The point defect v_Sn× (site 1 of 3) in Ba2MnPt3Sn4 in No. 115 (30-atom cell) was studied in r2SCAN, where its mean radial displacement of the defect's first coordination shell (positive outward) equals 0.139 angstrom and its max. displacement of host atoms equals 0.149 angstrom.
The point defect Se_Sb (site 2 of 8) in ordered Ga0.625Al0.375Sb in No. 8 (1 in 24) was studied in HSE06 (remark: doubtful: it includes the strain energy of another functional's geometry), where its energy of substitution equals 0.37 eV.
Within r2SCAN, IrPd2AgO6 in R3 is found to have a heat of formation of -0.46 eV/atom.
Within PBEsol, the (11-20) facet of thallium hexafluoroarsenate in No. 148 (11.3 Å film) is found to have a conduction band minimum below the vacuum level of 4.64 eV.
Within HSE12s, the (010) facet of RbBeCl3 in No. 36 (13.7 Å film) is found to have a conduction band minimum below the vacuum level of 1.35 eV.
Within PBEsol, Ag5Cu2 in No. 12 is found to have a c of 15.74 angstrom, a density of 10.36 g/cm3, a ⟨dNN⟩ of 2.672 angstrom and an average distance d_avg from Cu to the 12 nearest atoms of 2.690 angstrom.
Within r2SCAN+D3(BJ)-ATM, Sn substituting for As (4-fold site) in Ba3PAs in Cmmm (1 in 6) is found to have an energy of substitution of 1.68 eV.
Within HSE06, the (010) surface of GaNbO4 in P2/c (11.1 Å film) is found to have a valence band maximum below the vacuum level of 8.44 eV.
cubic magnesium silicide was studied in HSEsol, where its median energy of optical excitations equals 3.426 eV.
A neutral In-on-Nb antisite in NbFe2In in Fm-3m (32-atom cell) was studied in LDA, where its average DOS within approximately ±0.4 eV of the Fermi level equals 0.907 states/eV per atom.
Within PET-OMat-S (machine-learned potential), Mn substituting for Ni (next to 4 Fe and 8 Ni) in Fe3Pt2Ni7 in P4/mmm (1 in 28) is found to have an energy of substitution of 0.20 eV.
Within B3LYP, calcium metasilicate in No. 63 is found to have a mean atomic volume of 9.5 A^3/atom. Experiment gives CaSiO3 (P-1) a volume of 12.56 Å³/atom (diffraction).